Calculated properties

Within DFT (PBEsol), tetragonal Cu4MnS5 (space group I-4) is found to have a volume of 16.9 Å³ per atom.

Within HSEsol, orthorhombic CuAuY2 (space group Pmc21) is found to have a volume of 22.4 Å³ per atom.

cubic Kr (space group Im-3m) (under 2 GPa) was studied in r2SCAN+D3(BJ), where its volume equals 36.3 Å³ per atom.

tetragonal MoV2Ge2 (space group P4/mbm) ((110)-plane biaxial strain: +1%) was studied in SevenNet-l3i5 (machine-learned potential) (remark: doubtful: it relaxed to a cell whose proportions differ from the given one's by over 8%), where its volume equals 14.9 Å³ per atom.

Within PET-MAD-S 1.6 (machine-learned potential), monoclinic Bi3Ga2AlCd3Te3 (space group Cm) (ordered Cm structure with 56% unlike-atom pairs) is found to have a volume of 33.7 Å³ per atom.

Within PET-OMat-S (machine-learned potential), trigonal Al3Cu10Ni (space group P3m1) (under 12 GPa) is found to have a volume of 11.5 Å³ per atom.

Within rigid-ion Morse (force field), Ca2ZrO4 (space group I4/mmm) is found to have a volume of 14.6 Å³ per atom.

Within rVV10, CdSnO2 (space group Pmm2) is found to have a volume of 18.0 Å³ per atom.

tetragonal PdPtCoSi3 (space group P4mm) (under 20 GPa) was studied in DFT (PBEsol), where its volume equals 11.8 Å³ per atom.

trigonal ScGaN2 (space group P-3m1) was studied in r2SCAN+rVV10, where its volume equals 12.2 Å³ per atom.

rhombohedral Zn2SSe (space group R3m) was studied in PET-MAD-S 1.6 (machine-learned potential), where its volume equals 21.1 Å³ per atom.

tetragonal Co4SrBaP8 (space group P4/mmm) ((001)-plane biaxial strain: +2%) was studied in DFT-LDA, where its volume equals 16.7 Å³ per atom.

Within DFT (PBEsol), cubic Co7Nb (space group Fm-3m) is found to have a volume of 11.2 Å³ per atom.

Within hybrid DFT (HSE06), CsLiGeF6 (space group P312) is found to have a volume of 17.1 Å³ per atom.

Within DFT (r2SCAN), tetragonal GaAgS2 is found to have a volume of 21.5 Å³ per atom. As measured, it has a volume of 21.30 Å³/atom (diffraction).

trigonal TaMo2VSe8 (space group P3m1) was studied in r2SCAN+rVV10, where its volume equals 21.1 Å³ per atom.